Calculated properties

hexagonal Li3B2 [P-6m2, No. 187]
functional: r2SCAN meta-GGA
bulk modulus K: 35 GPa

orthorhombic VReB [Cmcm, No. 63]
functional: DFT (PBE)
bulk modulus K: 310 GPa

trigonal Gd2NH2 [P-3m1, No. 164]
functional: r2SCAN meta-GGA
bulk modulus K: 112 GPa

AgMgVO4 [R-3]
functional: r2SCAN meta-GGA
bulk modulus K: 90 GPa

CoGe [Pnma]
functional: r2SCAN meta-GGA
bulk modulus K: 149 GPa

NaZn4As3 [R-3m]
functional: r2SCAN+rVV10
bulk modulus K: 52 GPa

wurtzite zinc telluride [P6_3mc, No. 186]
functional: r2SCAN+rVV10
bulk modulus K: 52 GPa
experiment: ZnTe (F-43m): bulk modulus = 51 GPa

tetragonal EuFe2Ge2 [I4/mmm, No. 139]
functional: r2SCAN meta-GGA
bulk modulus K: 87 GPa

orthorhombic YNi2Tl [Pmma, No. 51]
functional: r2SCAN meta-GGA
bulk modulus K: 96 GPa

NaTaCl6 [R-3]
functional: DFT (PBE)
bulk modulus K: 7 GPa

tetragonal ZrFe2Si2 [I4/mmm, No. 139]
functional: r2SCAN meta-GGA
bulk modulus K: 161 GPa

tetragonal RbZnScF6 [P4/nmm, No. 129]
functional: r2SCAN meta-GGA
bulk modulus K: 83 GPa

tetragonal TiRuIrO6 [P4_2nm, No. 102]
functional: r2SCAN meta-GGA
bulk modulus K: 265 GPa

monoclinic Na2BiO3 [C2, No. 5]
functional: r2SCAN meta-GGA
bulk modulus K: 68 GPa

tetragonal Tl2CdSnSe4 [I-42m, No. 121]
functional: r2SCAN+rVV10
bulk modulus K: 31 GPa

AuGa2Te4 [I4/m]
functional: r2SCAN meta-GGA
bulk modulus K: 24 GPa

orthorhombic WCr2MnB4 [Imm2, No. 44], NM calculation
functional: DFT (PBE)
bulk modulus K: 309 GPa

tetragonal KRu2As2 [I4/mmm, No. 139]
functional: r2SCAN+rVV10
bulk modulus K: 50 GPa

tetragonal BaRuSi [P4/nmm, No. 129]
functional: r2SCAN meta-GGA
bulk modulus K: 24 GPa

tetragonal Ti4VOs2Cu [P4/mmm, No. 123]
functional: r2SCAN meta-GGA
bulk modulus K: 189 GPa

monoclinic ordered W0.5Mo0.5O3 [P2_1/c, No. 14]
functional: r2SCAN+U
bulk modulus K: 40 GPa

scheelite-type lanthanum orthoarsenate
functional: r2SCAN meta-GGA
bulk modulus K: 137 GPa

tetragonal TlAl2PS6 [I422, No. 97]
functional: r2SCAN meta-GGA
bulk modulus K: 16 GPa

tetragonal sodium rhenate(VII) (NaReO4) [I4_1/a, No. 88]
functional: r2SCAN meta-GGA
bulk modulus K: 32 GPa

hexagonal NbBeB [P-6m2, No. 187]
functional: r2SCAN meta-GGA
bulk modulus K: 235 GPa

Mn2Pd4AlSb [P4/mmm]
functional: r2SCAN meta-GGA
bulk modulus K: 136 GPa

Na4SiSe4 [I-42m]
functional: r2SCAN meta-GGA
bulk modulus K: 22 GPa

Rb4Cu4Br8Cl3 [Cmmm]
functional: r2SCAN+rVV10
bulk modulus K: 34 GPa

tetragonal Ti4TcSi3 [I4/mcm, No. 140]
functional: r2SCAN meta-GGA
bulk modulus K: 175 GPa

Y2Ir3PtGa4 [P-4m2]
functional: DFT (PBE)
bulk modulus K: 141 GPa

LaCoSi3 [I4mm]
functional: r2SCAN meta-GGA
bulk modulus K: 120 GPa

hexagonal LaPt2B [P6_222, No. 180]
functional: DFT (PBE)
bulk modulus K: 129 GPa